When Pt on the Mo site (PtMo) in A15 Mo3Ge (1 in 24) is calculated with DFT-r2SCAN, the lattice constant a is 4.939 Å, the mean distance from the doped site to its 14 nearest neighbours is 2.888 Å and the change in volume per atom is 0.290 %. When Hf substituting for Ti (14-fold site) in Ti10Sn7 [P-31m] (1 in 20) is calculated with DFT-r2SCAN, the lattice constant a is 8.214 Å, the lattice constant c is 5.601 Å, the mean distance from the doped site to its 14 nearest neighbours is 3.082 Å and the change in volume per atom is 0.805 %. We ran DFT-r2SCAN on AgCuAu2Sn2 [Immm] and found that its lattice constant a is 4.033 Å, its lattice constant b is 4.220 Å, its lattice constant c is 13.55 Å, its density is 11.56 g/cm³, its mean distance to the nearest neighbour is 2.749 Å and its shortest distance between two atoms is 2.735 Å. When tetragonal Sc4ZrCu5 [P4/mmm, tetragonal] is calculated with DFT-r2SCAN, the lattice constant a is 3.224 Å and the lattice constant c is 16.38 Å. We ran DFT-r2SCAN on monoclinic Sc4IrAu2In [C2/m, monoclinic] and found that its lattice constant a is 8.297 Å, its lattice constant b is 4.790 Å, its lattice constant c is 8.282 Å, its density is 9.427 g/cm³, its mean distance to the nearest neighbour is 2.798 Å and its mean distance from Au to its 14 nearest neighbours is 3.145 Å. When monoclinic Sc4SiTe3 [P2/c, monoclinic] is calculated with DFT-r2SCAN, the lattice constant a is 7.137 Å, the lattice constant b is 8.228 Å and the lattice constant c is 7.046 Å. We ran DFT-r2SCAN on Li on the Cu site (LiCu) in T′-lanthanum cuprate (1 in 5) and found that its lattice constant a is 4.002 Å, its lattice constant c is 12.57 Å, its mean distance from the doped site to its 4 nearest neighbours is 2.135 Å and its change in volume per atom is 0.168 %. In the lab, MgMn6Sn6 (P6/mmm) shows a = 5.52, c = 9.043 Å (powder XRD). We ran DFT-PBEsol on hexagonal MgMn6Sn6 [P6/mmm, hexagonal] and found that its lattice constant a is 5.362 Å and its lattice constant c is 8.792 Å.